DFT results

| crystal | symmetry | system | functional | remark | result | experiment |
|---|---|---|---|---|---|---|
| RhSnS | P-1 | Se substituting for S, 1 in 12 | r²SCAN+rVV10 | - | substitution energy 0.3 eV | - |
| MgLa2RhO6 | P21/c | (010) surface, 5.6 Å film | HSE06 | - | magnetic moment 0.1 μB per atom | - |
| Ba3 Nb2 O9 Sr1 | P-3m1 | point defect As_O (6-fold site), substituted fraction x = 1/18 | optB88-vdW | doubtful: it includes the strain energy of another functional's geometry | substitution energy 6.6 eV | - |
| Au3Al2 | R-3m | (10-11) surface, 10.5 Å film | OFR2 | doubtful: it includes the strain energy of another functional's geometry | surface energy 1.0 J/m² | - |
| H1 In1 Sn1 Sr1 | P3m1 | - | PET-OMAD-S (machine-learned potential) | - | volume 24 Å³ per atom | - |
| Zr3Pd2Zn7 | C2/m | W substituting for Zr (15-fold site), 1 in 9 | optB88-vdW | - | density of states within about 0.4 eV of the Fermi level 0.750 states/eV per atom | - |
| Ti3VSi2Ge2 | Pmmm | neutral Si vacancy, 32-atom cell | r2SCAN | - | mean outward shift of the defect site's first shell of neighbours -0.037 Å; largest shift of a host atom 0.175 Å | - |
| niobium oxide dibromide (NbOBr2) | P-1 | free-standing 2D crystal, 2L | HSE06+D3(BJ) | - | ionization energy 6.4 eV | - |
| As2 Ga2 In1 Sb1 | Cm | - | PBEsol | - | lowest optical phonon at the zone centre (negative if imaginary) 53.04 cm⁻¹ | - |
| Al1 Cd1 Cu1 Te3 | Cm | point defect Mn_Cu, substituted fraction x = 1/6 | PBEsol | doubtful: the moment doesn't fit the electron count, so bands are partly filled on this k-mesh | calculated widest gap near the Fermi level 0.498 eV; calculated gap between filled and empty levels 0.000 eV | - |
| orthorhombic AgCNS | Pnnm | - | r2SCAN | - | formation energy 0.2 eV per atom | AgCNS (C2/c): formation enthalpy 88 kJ/mol (298 K) |
| YSi3 | I4/mmm | Mo substituting for Y (site 2 of 2), 6.25% Mo | r2SCAN | - | density of states within about 0.4 eV of the Fermi level 0.333 states/eV per atom | - |